First-principles data

Q: What does HSE06 give for NbZrTa2Si2 (Fmm2) (on the lattice of HfZrTa2Si2)?
A: The calculated energy band gap is 0.0 eV.

Task: estimate the r2SCAN+D4 result for 3C-SiC (No. 216) (strained +1.5% in shear between [110] and [001]).
Answer: softest optical mode frequency at q = 0 (negative if unstable) 793.3 cm⁻¹, average high-frequency dielectric constant 6.507 and long-wavelength refractive index n_∞ averaged over polarisation directions 2.551
When unstrained SiC (3C, F-43m) is measured, the electronic permittivity is 6.52 (300 K). When unstrained SiC (β, F-43m) is measured, the refractive index is 2.647 (at 589 nm).

Q: What does r2SCAN give for Cd8S2Te5Se (No. 1)?
A: The CBM effective mass is 0.11 mₑ.

Q: What does PBEsol give for NaCa2SbO (No. 123)?
A: The hole eff. mass (directional harmonic avg.) is 0.139 mₑ, the Hill shear modulus is 44.99 GPa, the Young's modulus (Voigt–Reuss–Hill average) is 106.8 GPa, the elastic tensor component C11 is 116.4 GPa and the elastic tensor component C12 is 36.93 GPa.

Q: What does HSE03 give for SrFe2S4 (No. 87) (using the BaFe2S4 cell parameters)?
A: The calculated direct band gap is 2.592 eV and the largest single-site spin moment (m_max) is 3.680 μ_B.

Q: What does MACE-MPA-0 (machine-learned potential) give for In2Te (R-3m) (at 8 GPa)?
A: The softest optical mode frequency at q = 0 (negative if unstable) is 61.55 cm⁻¹.

Q: What does r2SCAN give for InSiP (No. 160) (remark: without LO-TO splitting)?
A: The ω_max(Γ) is 468 cm⁻¹.

Task: estimate the PET-OMat-S (machine-learned potential) result for Pb2Si (No. 119) (remark: without LO-TO splitting).
Answer: ω_max(Γ) 273 cm⁻¹

Q: What does LDA give for NiCu (No. 221) (remark: without LO-TO splitting)?
A: The ω_max(Γ) is 282 cm⁻¹.

Task: estimate the r2SCAN result for Sn2TiS5Se (No. 8) (remark: doubtful).
Answer: hole eff. mass (directional harmonic avg.) 0.516 mₑ

Q: What does r2SCAN give for LaCoP (No. 109) ((001) in-plane biaxial strain of +1.6%)?
A: The cell volume per atom is 19 Å³/atom.

Task: estimate the r2SCAN result for CaLa2Mg (No. 99) (using the CaLa2Zn cell parameters).
Answer: average DOS within approximately ±0.2 eV of the Fermi level 1.087 states/eV per atom, average electron speed at the Fermi level 3.113 10⁵ m/s, intraband plasma frequency ω_p (isotropic average) 3.742 eV, basal-plane Drude plasma energy ħω_p 3.862 eV, unscreened plasma frequency along c 3.488 eV and product of resistivity and electron mean free path, averaged over directions 15.26 10⁻¹⁶ Ω m²

Q: What does AM05 give for Mg4HgZnO6 (No. 164)?
A: The CBM effective mass is 0.37 mₑ.

Task: estimate the HSE06 result for Ag2GeS3 (Cc).
Answer: calculated direct band gap 1.576 eV
In the lab, Ag2GeS3 (Cmc21) shows a smallest direct gap of 2.13 eV (powder, UV-vis diffuse reflectance).

Q: What does PBEsol+U give for Gd3RhZn2 (No. 123)?
A: The average DOS within approximately ±0.2 eV of the Fermi level is 0.656 states/eV per atom, the spin polarisation near the Fermi level is -1.00 % and the largest single-site spin moment (m_max) is 7.059 μ_B.

Q: What does r2SCAN give for K2MgGeS4 (I-42m) (remark: without LO-TO splitting)?
A: The ω_max(Γ) is 401 cm⁻¹.

Q: What does rMS-RPBEl give for In2Ga2PSb3 (No. 156) (remark: doubtful: the cell isn't fully relaxed)?
A: The formation energy is -0.1 eV atom⁻¹.

Task: estimate the MACE-MPA-0 (machine-learned potential) result for In4Bi (No. 164) (+1.6% [1-100] uniaxial strain).
Answer: softest optical mode frequency at q = 0 (negative if unstable) 10.13 cm⁻¹

Task: estimate the r2SCAN+D3(BJ)-ATM result for MgZrRu4 (No. 216) ((001) in-plane biaxial strain of +3%).
Answer: average DOS within approximately ±0.2 eV of the Fermi level 1.031 states/eV per atom, strain energy per atom 12.20 meV per atom and direction-averaged in-plane stress σ_ip (positive for tension) 4.355 GPa

Q: What does r2SCAN give for K5AuBr4 (No. 12)?
A: The formation energy is -1.7 eV atom⁻¹.

Q: What does PBEsol give for CsK3Te2 (P-4m2)?
A: The Debye temperature from elastic wave velocities is 124.2 K.

Q: What does PBEsol give for IrPt3 (No. 47)?
A: The bulk modulus B_0 is 313 GPa.

Q: What does DD-r2SCANH give for SrPbO2 (No. 59) (using the SrSnO2 cell parameters)?
A: The calculated energy band gap is 2.8 eV.

Task: estimate the r2SCAN result for SrMg2InSn (No. 107).
Answer: unit cell dimension a 4.708 angstrom, c lattice constant 12.60 angstrom, D_calc 4.395 g/cm3, ⟨d_NN⟩ 3.023 angstrom, shortest bond length from Mg to its first coordination sphere 2.918 angstrom and longest center-to-vertex distance in the Mg coordination polyhedron 2.927 angstrom